First-principles data

## V3Co3SnGeSi2 (Pm)
PBEsol results
average volume per atom: 13.8 Å³/atom

## ZrSi2O6 (C222, no. 21), uniaxially strained by +2% along [100]
PET-OMAD-S (machine-learned potential) results
average volume per atom: 17.2 Å³/atom

## zirconium titanate (I41/a, no. 88)
PET-MAD-S 1.6+D3(BJ) (machine-learned potential) results
average volume per atom: 10.6 Å³/atom

## GaAl3As3P (R3m)
r2SCAN results
average volume per atom: 22.2 Å³/atom

## HfSiC2 (P3m1), +2% uniaxial strain along [0001]
MACE-MPA-0 (machine-learned potential) results
remark: doubtful: it relaxed to a cell whose proportions differ from the given one's by over 8%
average volume per atom: 13.1 Å³/atom

## In2Ga3P4As (Imm2, no. 44), under biaxial strain of -1.6% in the (010) plane
PET-OMat-S+D3(BJ) (machine-learned potential) results
average volume per atom: 22.3 Å³/atom

## HP3-silicon disulfide, under biaxial strain of +0.75% in the (001) plane
PBE+D3(BJ) results
average volume per atom: 21.1 Å³/atom
experimental value: unstrained SiS2 (I-42d): volume 21.34 Å³/atom (diffraction)

## Mo4Te3 (R-3m, no. 166), under biaxial strain of +0.8% in the (0001) plane
PET-OMAD-S (machine-learned potential) results
average volume per atom: 19.2 Å³/atom

## Al2SSe2 (P3m1), at 3 GPa
vdW-DF-cx results
average volume per atom: 19.7 Å³/atom

## HfCu5 (F-43m, no. 216), at 10 GPa
PET-OMat-S (machine-learned potential) results
average volume per atom: 12.5 Å³/atom

## ScGaO3 (P63/mmc, no. 194), under biaxial strain of -2.4% in the (11-20) plane
PET-OMat-S (machine-learned potential) results
average volume per atom: 11.1 Å³/atom

## Zn2SeTe (R3m, no. 160)
Stillinger-Weber (force field) results
average volume per atom: 25.6 Å³/atom